DFT results

Ca$_2$NH (P-3m1) (-1% uniaxial strain along [0001]) was studied in PBE, where its mean clamped-ion dielectric constant equals 5.501.
Within PBEsol, MgF$_2$ (P3$_1$21) is found to have a mean clamped-ion dielectric constant of 1.525, a direction-averaged n(0) of 1.235 and a linear birefringence (e-ray index minus o-ray index) of 0.002. Experiment gives MgF2 (P42/mnm) a size of the birefringence of 0.012 (single crystal, green light, optically positive). Experiment gives MgF2 (rutile, P42/mnm) an electronic permittivity of 1.9. Experiment gives MgF2 (tetragonal, P42/mnm) a refractive index of 1.38 (anisotropic).
BaScGeH (P3m1) (on the lattice of BaAlGeH) was studied in PBEsol (remark: doubtful), where its mean clamped-ion dielectric constant equals 14.37 and its direction-averaged n(0) equals 3.790.
Within PBEsol, CsCl-type TlBr (Pm-3m) is found to have a mean clamped-ion dielectric constant of 6.653, a direction-averaged n(0) of 2.579 and a linear birefringence (e-ray index minus o-ray index) of 0.000. As measured, it has an electronic permittivity of 5.64 (2 K) and a refractive index of 2.418 (at 589 nm).
Within PBEsol, Zn$_2$SSe (R3m) (+2.4% uniaxial strain along [0001]) (remark: doubtful) is found to have a mean clamped-ion dielectric constant of 6.765 and a direction-averaged n(0) of 2.601.
Within PBE+D3, Cs3Cl2Br (P-6m2) is found to have a mean clamped-ion dielectric constant of 2.433.
Within PBE, ScInN$_2$ (R3m) (remark: doubtful) is found to have a mean clamped-ion dielectric constant of 7.129 and a direction-averaged n(0) of 2.670.
Within PBE, wurtzite GaP (+2.4% uniaxial strain along [11-20]) (remark: doubtful) is found to have a mean clamped-ion dielectric constant of 10.46. In the lab, unstrained GaP (F-43m) shows an electronic permittivity of 9.04 (300 K).
Within LDA, CaHCl (P6$_3$/mmc) is found to have a mean clamped-ion dielectric constant of 3.897.
Within LDA, antiperovskite Li$_3$OCl (+0.75% biaxial strain in the (111) plane) is found to have a mean clamped-ion dielectric constant of 3.244.
rock-salt LiCl (Fm-3m) was studied in LDA, where its mean clamped-ion dielectric constant equals 3.188, its direction-averaged n(0) equals 1.786 and its linear birefringence (e-ray index minus o-ray index) equals 0.000. Experimentally, it has an electronic permittivity of 2.75 (optical) and a refractive index of 1.662 (NaCl type, at 589 nm, 291 K).
Within PBE, Sc$_3$InN$_4$ (Pm-3m) (-0.8% biaxial strain in the (001) plane) (remark: doubtful) is found to have a mean clamped-ion dielectric constant of 11.87 and a direction-averaged n(0) of 3.446.